According to PET-OMat-S (machine-learned potential), Ti3Zn5 [Pmmm, No. 47] has a formation energy per atom of -0.19 eV/atom.
According to hybrid DFT (HSE06), Y6Rh2Al5InGe4 [Amm2, No. 38] has a formation energy per atom of -1.00 eV/atom.
At the DFT (PBEsol) level, Cu6MoO8 [Pm-3, No. 200] (-1.2% uniaxial strain along [110]) shows a density of states within about 0.4 eV of the Fermi energy of 0.721 states/eV per atom, an energy difference ΔE with respect to the unstrained lattice of 0.217 meV per atom and a uniaxial tensile stress (negative in compression) of -0.470 GPa.
According to DFT (PBEsol), Tl3VO4 [Imm2, No. 44] has a V/N of 19.1 Å^3/atom.
According to DFT (r2SCAN), Sn6S2PoTe3 [C2/m, No. 12] has a V/N of 30.3 Å^3/atom.
According to SevenNet-0 (machine-learned potential), NaZnAsO4 [I-4] has a V/N of 15.2 Å^3/atom.
According to MVS, tungstenite (WS2) [P6_3/mmc, No. 194] (+2.4% shear strain between [11-20] and [1-100]) has a hole conductivity effective mass (directional harmonic mean) of 0.676 m_e. Experiment gives WS2 (single layer, P63/mmc) a hole mass of 0.4 m_e (monolayer, film, 110 K, ARPES).
According to hybrid DFT (HSE06), CaRuO4 [I4_1/amd, No. 141] has an a-axis lattice constant of 7.397 Å, a c of 6.534 Å, a calculated density of 3.811 g/cm^3 and a mean distance to the closest neighbouring atom of 1.863 Å.